r2SCAN+U predicts that LiNiCl3 (Fddd) has a volume of 19.1 Å³/atom.
r2SCAN+rVV10 predicts that Rb2Ni3Se4 (Fddd, orthorhombic) has a volume of 24.0 Å³/atom.
r2SCAN+U predicts that Li2CrSiO4 (P-42c) has a density of 3.32 g/cm³ and an energy above competing phases of 110 meV/atom.
r²SCAN predicts that K3B6O10Cl (R3m) has a volume of 13.0 Å³/atom. When K3B6O10Cl (R3m) is measured, the volume is 12.91 Å³/atom (293 K, diffraction).